Computed values

r2SCAN meta-GGA gives LiSrGaN2 in P21/c a volume of 13.1 Å³/atom. In the lab, LiSrGaN2 (C2/m) shows a volume of 13.00 Å³/atom (diffraction). r2SCAN+rVV10 predicts that Sr4As2Te in I-42d has a volume of 31.5 Å³/atom. r2SCAN meta-GGA predicts that Ti2CuAl3 in R-3m has a mean energy of a set of vacancies of 2.00 eV. r2SCAN meta-GGA gives Lu2O3 in Ia-3 a bulk modulus of 163 GPa. As measured, it has a bulk modulus of 161 GPa (powder, sonic resonance). HSE06 hybrid DFT gives Hg(NO3)I in Pnma a computed least direct gap of 3.69 eV and a computed band gap with spin-orbit coupling of 3.65 eV. r2SCAN+rVV10 predicts that D019 WIr3 in P63/mmc has a net moment of 0.00 μB/atom. r2SCAN meta-GGA gives Ta2Nb2C3As2 in P-3m1 a density of 10.13 g/cm³, an energy above competing phases of 135 meV/atom, a cohesive energy of 6.91 eV/atom and a states at Fermi level of 0.54 per eV per atom. r2SCAN+rVV10 predicts that Sc3Sb2Se in Immm has a shear modulus of 48 GPa and a Young's modulus of 118 GPa.